## white tin (Sn), -3% uniaxial strain along [110]
HSE06 results
theoretical electronic band gap: 0.00 eV
measured: unstrained Sn (I41/amd): band gap = 0 eV (a metal, no gap)

## LaTiBN (P4/nmm), on the lattice of LaRuBN
HSE06 results
theoretical electronic band gap: 0.00 eV

## Br2GdH (P6_3/mmc, hexagonal), on the lattice of ErHBr2
rVV10 results
theoretical electronic band gap: 1.68 eV

## PdCuSbO (P4/nmm), on the lattice of PdCuAsO
HSE06 results
theoretical electronic band gap: 0.00 eV

## Ga3PSb2 (I-4m2, tetragonal), at 0.5 GPa
PBEsol results
remark: doubtful: the gap is so narrow that the bands may be crossed or inverted
theoretical electronic band gap: 0.10 eV

## PdNi8 (I4/mmm)
HISS results
theoretical electronic band gap: 0.00 eV

## HfLi2Na2O4 (C2/m, monoclinic)
r2SCAN results
theoretical electronic band gap: 3.91 eV

## InLa2Si (P4/mmm, tetragonal), on the lattice of La2InGa
PBEsol results
theoretical electronic band gap: 0.00 eV

## Cd4SSeTe2 (P-42m), +2.25% shear strain between [001] and [100]
LDA results
theoretical electronic band gap: 0.19 eV

## Al4As2PSb (P-42m, tetragonal)
r2SCAN results
theoretical electronic band gap: 0.98 eV

## hexagonal CdTe, at 2 GPa
TASK results
theoretical electronic band gap: 2.11 eV
measured: CdTe (wurtzite, P63mc): band gap = 1.53 eV (nanostructure, micro-photoluminescence)

## MgGeS2 (P63mc)
rVV10 results
theoretical electronic band gap: 1.44 eV

## BaF6Si (Fm-3m, cubic)
HSE06 results
theoretical electronic band gap: 9.07 eV

## 15R-SZn, +2.4% uniaxial strain along [11-20]
PBEsol+U results
theoretical electronic band gap: 2.44 eV
measured: unstrained SZn (phase not stated): band gap = 3.66 eV (300 K, direct)

## Si4S7O (P1)
r2SCAN results
theoretical electronic band gap: 2.86 eV

## C3Ca3Se (P-6m2, hexagonal), +1% biaxial strain in the (0001) plane
DD-RSH-CAM results
theoretical electronic band gap: 2.38 eV